Q: What does r2SCAN give for a statistically disordered mixed crystal of CuxAg1−xAlS2 (x = 0.125) (I-42d)?
A: The average volume per atom is 20.9 Å³/atom.

Task: estimate the r2SCAN result for a random alloy of Gd1.5Y0.5BiO2 (I4/mmm).
Answer: average volume per atom 20.7 Å³/atom

In experiments on Sn (I41/amd), the volume is 27.06 Å³/atom (298 K, diffraction).
Q: What does r2SCAN give for white tin (Sn)?
A: The average volume per atom is 27.6 Å³/atom.

Task: estimate the r2SCAN result for a statistically disordered mixed crystal of W1−xFex (x = 0.5) (Im-3m).
Answer: average volume per atom 13.9 Å³/atom

Task: estimate the r²SCAN+U result for Fe5O7 (Cm).
Answer: average volume per atom 9.8 Å³/atom

Task: estimate the r2SCAN result for a statistically disordered mixed crystal of CuxAg1−xGaSe2 (x = 0.25) (I-42d).
Answer: average volume per atom 24.1 Å³/atom

Task: estimate the r²SCAN+rVV10 result for Tl3SnCl7 (Cm).
Answer: average volume per atom 31.3 Å³/atom

Q: What does r2SCAN give for CuGe2As3 (Imm2)?
A: The average volume per atom is 22.0 Å³/atom.

Task: estimate the r2SCAN result for a random alloy of Y0.75La2.25Ru (Pnma).
Answer: average volume per atom 30.3 Å³/atom

Task: estimate the r²SCAN+rVV10 result for LiAu2Br5 (P1).
Answer: average volume per atom 29.6 Å³/atom

Q: What does r²SCAN+rVV10 give for a statistically disordered mixed crystal of NbS0.75Se2.25 (P2_1/m)?
A: The average volume per atom is 21.1 Å³/atom.

Task: estimate the r2SCAN result for a statistically disordered mixed crystal of PdSi1−xSnx (x = 0.25) (Pnma).
Answer: average volume per atom 16.0 Å³/atom